r²SCAN+rVV10 predicts that orthorhombic Mo4Co2CuNi (space group Pmm2) (1 + 1 superlattice) has a density of electronic states g(E) within roughly 0.4 eV on either side of the Fermi level of 0.773 states/eV per atom. Experiment gives ZrB2 (P6/mmm) a volume of 10.18 Å³/atom (diffraction). PBEsol predicts that AlB2-type ZrB2 has a cell volume per atom of 10.1 Å³ per atom.